Calculated properties

tetragonal Au$_8$LaNi$_4$ (space group I4/mmm) by r²SCAN (remark: the magnetic order is undecided) -> maximum local moment m$_{max}$ 0.55 μB, saturation magnetisation μ_0M_s 0.00 T, magnitude of the spin polarization at the Fermi level 0.00 %, energy gain of the FM state over the most stable alternative spin configuration -2 meV per magnetic atom
quadruple perovskite Cu$_3$O$_{12}$Sn$_4$Sr by r2SCAN+U -> formation energy from the elements -1.8 eV atom⁻¹
antiperovskite CLa$_3$Pb by r²SCAN -> V/N 29 Å³ per atom
chalcopyrite silver gallium selenide by r²SCAN -> calculated smallest direct band-gap energy E$_g$,dir 0.82 eV [expt.: band gap = 1.8 eV (powder, optical band gap)]
(10$\bar{1}$0)-oriented rhombohedral Hf$_3$O surface (space group R$\bar{3}$c) by r²SCAN -> surface formation energy 2.1 J/m²
Sc3Hf4N8 (space group C2/m) by phonons alone in r2SCAN, at 300 K -> electron λ$_{mfp}$ (300 K, r2SCAN) 13.1 nm
hexagonal OSrTeZn (space group P6$_3$mc), temperature: 300 by GGA-PBEsol -> c-axis lattice thermal conductivity at 300 K (BTE, PBEsol) 1.96 W/m-K
rhombohedral MgNi$_4$O$_8$ (space group R$\bar{3}$m), temperature: 300, grain: 1 by Boltzmann equation in r2SCAN+U (remark: without scattering by spins) -> r2SCAN+U BTE lattice thermal conductivity κ$_{lat}$ at 300 K, averaged over x, y and z 32.80 W/m-K, r2SCAN+U BTE phonon thermal conductivity κ$_{ph}$ in the direction of poorest heat conduction at 300 K 9.66 W/m-K, r2SCAN+U Boltzmann-transport phonon thermal conductivity anisotropy factor (highest/lowest direction) at T = 300 K 4.59, orientationally averaged lattice thermal conductivity κ$_{lat}$ including grain-boundary scattering (d = 1 nm, T = 300 K, r²SCAN+U, BTE) 1.60 W/m-K
Ag2FeSnS4 (space group I-4) by r²SCAN -> bulk modulus B$_0$ 60 GPa
orthorhombic HfSnTi$_2$ (space group Cmcm) by r2SCAN, from the Fermi surface -> mean plasma energy ħω_p 1.55 eV
orthorhombic O$_5$Y$_2$Zr (space group Pnma) by Boltzmann equation in r2SCAN -> fractional contribution of intermode tunnelling to κ$_{ph}$ at T = 300 K from the phonon Boltzmann equation in r2SCAN 10.00 %, ratio of κ$_L$ in the most conductive direction to that in the least conductive at 300 K (Boltzmann transport, r²SCAN) 1.31, lattice contribution to the thermal conductivity along the least conducting axis at 300 K, calculated by solving the BTE with the r²SCAN functional 5.85 W/m-K, mode-averaged phonon linewidth normalized by frequency at 300 K with the r2SCAN meta-GGA 1.9 %, r2SCAN BTE lattice thermal conductivity at 300 K, averaged over x, y and z 6.76 W/m-K
Li2ZnSi (space group P63/mmc) by r²SCAN -> ρ$_{calc}$ 2.85 g/cm³, decomposition energy ΔE$_d$ (compound minus competing phases) -46 meV/atom, E$_{coh}$ 2.64 eV atom⁻¹, total DOS at the Fermi energy 0.09 per eV per atom